Calculated properties

With HSE06@PBE, we obtain for LaNbO4 (Cmmm) (on the lattice of YNbO4) a calculated bandgap energy of 3.9 eV. In experiments on unstrained LaNbO4 (monoclinic fergusonite, C2/c), the band gap is 4.35 eV (powder, UV-vis diffuse reflectance).
Calculations on SnSi₂C₃ (I4̄m2) with GW (G₀W₀@PBE) yield a calculated bandgap energy of 1.8 eV.
With PBE+D3(BJ), we obtain for Sr2Ga3Al5 (P2) (at 1 GPa) a near-Fermi-level density of states (DOS, window half-width ≈ 0.2 eV) of 0.224 states/eV per atom.
With PBE+D3(BJ), we obtain for ordered In₀.₅Ga₀.₅P₀.₅Sb₀.₅ (R3m) (+2.25% strain applied along the [0001] axis) a calculated bandgap energy of 0.0 eV.